DFT-r2SCAN run on CsLuO2 (I-42d) finished: volume per atom = 22.6 Å^3/atom
DFT-r2SCAN run on Cu2AlBTe4 (I-4) finished: volume per atom = 24.5 Å^3/atom
DFT-r2SCAN run on C2Na2Pd (P-3m1) finished: volume per atom = 17.8 Å^3/atom
DFT-r2SCAN run on Ge5SeS4 (C2/m) finished: volume per atom = 20.2 Å^3/atom
DFT-r2SCAN run on BaMg2N2 (P-3m1) finished: volume per atom = 15.7 Å^3/atom
r2SCAN+U run on MoO3 (molybdic anhydride) (R3c) finished: volume per atom = 13.4 Å^3/atom [experiment: MoO3 (Pnma): volume 12.68 Å³/atom (diffraction)]
r2SCAN+rVV10 run on Li6Cd2ZnSi3Se12 (Pc) finished: volume per atom = 23.4 Å^3/atom
DFT-HSE06 run on H3S3Tb (P63/m) finished: volume per atom = 15.9 Å^3/atom
DFT-r2SCAN run on Al3CoTi2 (P63/mmc) finished: volume per atom = 14.7 Å^3/atom
DFT-r2SCAN run on PdZn (Pnma) finished: volume per atom = 14.2 Å^3/atom [experiment: PdZn (P4/mmm): volume 14.06 Å³/atom (diffraction)]
DFT-r2SCAN run on LaNi7Pt56 (Fm-3m) finished: volume per atom = 15.1 Å^3/atom
DFT-r2SCAN run on BaCNNb (Cmce) finished: volume per atom = 20.0 Å^3/atom